HSE06 gives chalcopyrite magnesium silicon phosphide a theoretical electronic band gap of 2.0 eV. In experiments on MgSiP2 (I-42d), the band gap is 2.34 eV (chalcopyrite, UV-vis-NIR transmittance).
HSE06 gives monoclinic AgPS3 (space group C2/m) a theoretical lowest direct bandgap of 2.63 eV.
DD-r²SCANH with spin-orbit coupling gives orthorhombic Mg2CdZnSe4 (space group Pmn21) a theoretical electronic band gap of 3.3 eV.
r2SCAN predicts that the (101) surface of L10 CoPt (space group P4/mmm) has a r2SCAN molecular adsorption energy of H2O of -0.56 eV.
r2SCAN predicts that the tetragonal ZrPtZn5 (100) surface (space group P4/mmm) has a surface formation energy of 1.5 J/m².
r²SCAN+rVV10 predicts that the monoclinic Zn3Mo2O9 (001) surface (space group P21/m) has a surface formation energy of 0.6 J/m².
r²SCAN+rVV10 gives rhombohedral Ca3La3Pt4 (space group R-3) a crystallographic density D_x of 8.33 g/cm³, an energy above the convex hull of competing phases of 28 meV atom⁻¹, a cohesion energy of 5.34 eV per atom and a Fermi-level density of states of 0.68 per eV per atom.
r2SCAN gives orthorhombic La3CoGe3 (space group Imm2) a volume of 25 Å³/atom.
r²SCAN+U gives ScGa(PO4)2 (space group Pmc21) a crystallographic density D_x of 3.62 g/cm³ and an energy above the convex hull of competing phases of 67 meV atom⁻¹.
HSE06 gives Sr2Zn2As3 (space group C2/m) a theoretical electronic band gap of 0.7 eV.
the study of adsorption in HSE06 (starting from r²SCAN's structures) predicts that the tetragonal MgZr2Cu (110) surface (space group P4/mmm) has an E_ads(S) from HSE06 of -3.60 eV.
the study of adsorption in HSE06+D4 (starting from r²SCAN's structures) gives the (110) surface of ScZrN2 (space group P4/mmm) an OH adsorption energy (HSE06+D4) of -1.38 eV.